| Compound | Symmetry | System | Theory | Remark | Result | experimental value |
|---|---|---|---|---|---|---|
| InAl6P7 | Cm | neutral In-on-Al antisite (site 4 of 6), 42-atom cell, from the pure elements | GGA-PBEsol | - | energy of formation 0.8 eV | - |
| brookite TiO2 | Pbca | (010) slab, d_slab = 13.9 Å | CHGNet 0.3.0 (machine-learned potential) | - | surface formation energy 0.7 J/m² | TiO2 (brookite, Pbca): mean surface energy 1 J/m² (calorimetry) |
| Br6 Ge2 Mg1 | P-3m1 | In_Ge, site fraction 1/8 | RPBE | doubtful: the moment doesn't fit the electron count, so bands are partly filled on this k-mesh | total spin moment per cell 0.778 Bohr magnetons; maximum site-projected spin moment 0.193 Bohr magnetons | - |
| In2 S3 | R-3m | nanosheet, 3L | r²SCAN+D3(BJ) | - | calculated bandgap 1.2 eV | bulk In2 S3 (I41/amd): band gap 2.12 eV (powder, optical characterisation) |
| β-Si3N4 | P63/m | neutral Si vacancy, 28-atom cell | LAK | - | total spin moment per cell 4 Bohr magnetons; maximum site-projected spin moment 0.742 Bohr magnetons | - |
| ordered Mg0.25Hg0.25Zn0.5O | P3m1 | (11-20) slab, d_slab = 6.7 Å | r²SCAN | doubtful: it includes the strain energy of another functional's geometry | surface formation energy 0.8 J/m² | - |
| Rh1 Ru3 | P-6m2 | Au_Ru (next to 12 Ru), biaxial ε∥ = -0.5% on (0001), 16.7% Au | GGA-PBEsol | - | D(E) averaged from about 0.4 eV below to about 0.4 eV above EF 1.086 states/eV per atom | - |
| Al2 Bi1 P1 | R-3m | Hf_Al, biaxial ε∥ = -1.2% on (0001), 3.12% Hf | GGA-PBEsol | - | lattice parameter a 3.646 angstrom; length of lattice vector c 21.04 angstrom; mean dopant-site bond length (CN = 3) 2.577 angstrom; volume change per atom -0.400 % | - |